Computed values

| Formula | Space group | Case | measured | Method | Remark | Volume [Å³/atom] |
|---|---|---|---|---|---|---|
| ZrLiRb2OF5 | I4mm | - | - | PBEsol | - | 15 |
| Fe4TiSc | F-43m | - | - | PBEsol | doubtful | 13 |
| ZnSn4Te5 | I4 | - | - | HISS | - | 31 |
| HfS2 | Pa-3 | - | - | rVV10 | - | 21 |
| ordered Zn0.25Hg0.75Se0.25Te0.75 | R3m | - | - | HSE06 | - | 32 |
| Zn2IrSr | R3m | - | - | SG4 | - | 22 |
| GaBr2I | C2/m | at 4 GPa | - | HSE06+D3 | - | 30 |
| PbNb2O6 | C2/m | - | PbNb2O6 (R3m): volume = 13.62 Å³/atom (diffraction) | PBEsol | - | 15 |
| RhCdTlCl6 | P312 | -1% biaxial strain in the (10-10) plane | - | r2SCAN | - | 28 |
| lanthanum trialuminide (LaAl3) | Pmmn | - | - | HSE12s | - | 22 |
| ordered Ga0.2Al0.8P | Imm2 | - | - | PET-MAD-S 1.6 (machine-learned potential) | - | 20 |
| FeB-type hafnium monosilicide | - | +1.5% biaxial strain in the (100) plane | unstrained HfSi (Pnma): volume = 16.97 Å³/atom (diffraction) | MACE-MPA-0 (machine-learned potential) | - | 17 |
| Sn2Sc2O7 | C2/m | - | - | r2SCAN | - | 14 |
| ordered ZnTe0.25Se0.75 | Pm-3m | - | - | PET-OMat-S (machine-learned potential) | - | 21 |
| Sn2HfGeP4 | Cm | - | - | r²SCAN-L | - | 26 |
| Ca2NaSbO | P4/mmm | - | - | WC | - | 21 |
| ordered Ti0.5Zr0.5S1.5Se0.5 | Cm | - | - | r²SCAN+D3(BJ) | - | 22 |
| Ni3In2Ge | P6/mmm | - | - | r²SCAN+rVV10 | - | 16 |
| MgZn3Ge4As8 | P1 | - | - | HISS | - | 23 |
| InAu2Zr3 | P4/mmm | - | - | OFR2 | - | 20 |
| Au3Cd | Pm-3m | - | Au3Cd (P4/mmm): volume = 17.46 Å³/atom (diffraction) | r²SCAN+rVV10+SOC | - | 18 |
| palladium monosilicide (PdSi) | Cmcm | - | PdSi (Pnma): volume = 14.51 Å³/atom (diffraction) | optB88-vdW | - | 16 |
| MoReS3Te | P3m1 | at 6 GPa | - | HSE06+D3(BJ) | - | 17 |
| Al2In5P7 | R3m | - | - | r2SCAN | - | 24 |